{"compound": "ferroelectric NbLiO3", "system": "initial symmetry: Cc (No. 9)", "method": "PBEsol", "energy relative to the C2/m structure [meV/atom]": -49.48}
{"compound": "trigonal BaSi2", "space_group": "P-3m1, No. 164", "method": "PBE+D3", "remark": "without LO-TO splitting", "top optical phonon [cm⁻¹]": 403, "measured": "BaSi2 (orthorhombic, Pnma): highest zone-centre phonon = 486 cm⁻¹ (film, Raman microscopy)"}
{"compound": "rhombohedral ZnSiTe3", "space_group": "R3c, No. 161", "method": "WC", "energy of formation [eV per atom]": 0.02}
{"compound": "HfZrO4", "space_group": "P21", "system": "+1.6% biaxial strain in the (100) plane, other dimensions held", "method": "revPBE", "remark": "doubtful", "hole mass (harmonic mean over directions) [m_e]": 2.529}
{"compound": "monoclinic Zn5HgSe6", "space_group": "Pm, No. 6", "system": "under biaxial strain of -1% in the (001) plane", "method": "r2SCAN", "volume [Å³ per atom]": 23.5}
{"compound": "trigonal ordered Si0.5Ge0.25Sn0.25", "space_group": "P3m1, No. 156", "system": "-1.5% [1-100] uniaxial strain", "method": "PET-OMAD-S (machine-learned potential)", "energy relative to the unstrained cell [meV/atom]": 1.419, "uniaxial stress, positive in tension [GPa]": -1.296}
{"compound": "orthorhombic Al8Cu2Ni5Ir", "space_group": "Cmmm, No. 65", "method": "PBE", "density of states within about 0.4 eV of the Fermi level [states/eV per atom]": 0.363}
{"compound": "trigonal Co9Pt2Mn", "space_group": "P-3m1, No. 164", "method": "r2SCAN", "density of states within about 0.4 eV of the Fermi level [states/eV per atom]": 0.804, "spin polarisation near the Fermi level [%]": -63.06, "largest spin moment on one atom [μB]": 3.399}
{"compound": "tetragonal LiOH", "space_group": "P4/nmm, No. 129", "method": "MACE-MPA-0+D3(BJ) (machine-learned potential)", "volume [Å³ per atom]": 8.9, "measured": "volume = 9.08 Å³/atom (diffraction)"}
{"compound": "trigonal FeVC", "space_group": "P3m1, No. 156", "system": "under an applied pressure of 2 GPa", "method": "PBEsol", "volume [Å³ per atom]": 9.7}
{"compound": "tetragonal ordered Ge0.5Si2.5N4", "space_group": "I-4, No. 82", "system": "+4.5% biaxial strain parallel to (100), zero out-of-plane strain", "method": "r²SCAN+D3(BJ)-ATM", "remark": "doubtful", "hole mass (harmonic mean over directions) [m_e]": 1.429}
{"compound": "rhombohedral ScKSTe", "space_group": "R3m, No. 160", "system": "-1.5% [11-20] uniaxial strain", "method": "MACE-MPA-0+D3(BJ) (machine-learned potential)", "energy relative to the unstrained cell [meV/atom]": 1.162, "uniaxial stress, positive in tension [GPa]": -0.942}
{"compound": "monoclinic ordered Sn0.5Ge0.5", "space_group": "P2/c, No. 13", "method": "PBEsol", "energy of formation [eV per atom]": 0.08}
{"compound": "GeSe", "system": "two-dimensional crystal", "method": "revPBE", "hole mass (harmonic mean over directions) [m_e]": 0.208}
{"compound": "Mg2AuCu3", "space_group": "R-3m", "system": "+0.75% biaxial strain in the (0001) plane", "method": "PBE+D3", "density of states within about 0.2 eV of the Fermi level [states/eV per atom]": 0.432}
{"compound": "ZnSnAs2", "space_group": "P-4m2", "method": "LDA", "volume [Å³ per atom]": 24.9, "measured": "ZnSnAs2 (I-42d): volume = 25.04 Å³/atom (diffraction)"}
{"compound": "ZrHf2S2Se4", "system": "two-dimensional crystal, biaxial strain ε_∥ = -2%", "method": "PBE", "mean distance to the nearest neighbour [Å]": 2.598, "height between the outermost atoms [Å]": 3.313, "shortest distance from Hf to its first shell of neighbours [Å]": 2.527, "longest distance from Hf to its first shell of neighbours [Å]": 2.686}
{"compound": "GaAl2As3", "space_group": "Imm2", "method": "r2SCAN", "volume [Å³ per atom]": 22.9}
{"compound": "orthorhombic ordered In0.5Ga0.5P0.5As0.5", "space_group": "Pmn21, No. 31", "system": "under biaxial strain of +2% in the (001) plane", "method": "PBE", "longest distance from As to its first shell of neighbours [Å]": 2.690, "strain normal to the (001) plane [%]": -1.899}
{"compound": "NaKH2O2", "space_group": "Pm", "method": "PBEsol", "mean distance from the K site to its 10 nearest neighbours [Å]": 2.749}
{"compound": "orthorhombic CuCoSi2", "space_group": "Pmc21, No. 26", "system": "under biaxial strain of -1% in the (001) plane", "method": "PBEsol", "lattice constant a [Å]": 3.293, "lattice constant b [Å]": 5.590, "lattice constant c [Å]": 5.223, "density [g/cm³]": 6.171, "mean distance to the nearest neighbour [Å]": 2.272, "shortest distance from Si to its first shell of neighbours [Å]": 2.236}
{"compound": "trigonal AlB2As3", "space_group": "P3m1, No. 156", "system": "under biaxial strain of -0.8% in the (0001) plane", "method": "rVV10", "volume [Å³ per atom]": 17.6}
{"compound": "Mn2Pd3Ni3", "space_group": "P4mm", "method": "PET-OMat-S (machine-learned potential)", "remark": "without LO-TO splitting", "top optical phonon [cm⁻¹]": 254}
{"compound": "tetragonal Li2SiWO6", "space_group": "P4/m, No. 83", "method": "PBEsol", "remark": "doubtful", "hole mass (harmonic mean over directions) [m_e]": 2.303}
{"compound": "tetragonal SnZrPb2O6", "space_group": "I4mm, No. 107", "method": "PBEsol", "energy relative to the Pmm2 order [meV/atom]": -14.57}
{"compound": "tetragonal MnCoCu2O4", "space_group": "I-4m2, No. 119", "system": "under biaxial strain of -0.5% in the (001) plane", "method": "PBEsol", "volume [Å³ per atom]": 9.3}
{"compound": "rhombohedral FeGaO3", "space_group": "R-3, No. 148", "method": "PBE", "energy of formation [eV per atom]": -1.48}
{"compound": "tetragonal Al4Co", "space_group": "I4/m, No. 87", "system": "+1.6% strain along [001], no Poisson relaxation", "method": "PBEsol", "mean distance to the nearest neighbour [Å]": 2.653, "shortest distance from Al to its first shell of neighbours [Å]": 2.644, "longest distance from Al to its first shell of neighbours [Å]": 2.799}
{"compound": "orthorhombic Sn8AuPd", "space_group": "C222, No. 21", "system": "+1.6% [010] uniaxial strain", "method": "rSCAN", "calculated band gap [eV]": 0.00}
{"compound": "monoclinic Sn9Pb", "space_group": "C2, No. 5", "system": "under an applied pressure of 4 GPa", "method": "r2SCAN", "calculated band gap [eV]": 0.00}
{"compound": "hexagonal In5AlN6", "space_group": "P-6m2, No. 187", "method": "PBE+D3(BJ)", "volume [Å³ per atom]": 18.9}
{"compound": "orthorhombic VNb", "space_group": "Cmmm, No. 65", "method": "PBE", "density of states within about 0.2 eV of the Fermi level [states/eV per atom]": 1.605, "mean Fermi velocity [10⁵ m/s]": 3.988}